Calculations on Cu2ZnSnSe2S2 [P-42_1m] (m/n superlattice, m = 2, n = 2) with PET-OMAD-S (machine-learned potential) yield an average volume per atom of 21.0 Å³ per atom. With HSEsol, we obtain for A15 Cr3Pt [Pm-3n] an average volume per atom of 11.9 Å³ per atom. In the lab, it shows a volume of 13.08 Å³/atom (diffraction). With HSE06, we obtain for chalcopyrite MgSiP2 [I-42d] a calculated minimum direct band gap of 2.013 eV. Measurements on it find a band gap of 2.34 eV (chalcopyrite, UV-vis-NIR transmittance). Calculations on TiPt5 [Cmmm] with r2SCAN+rVV10 yield an average volume per atom of 15.0 Å³ per atom.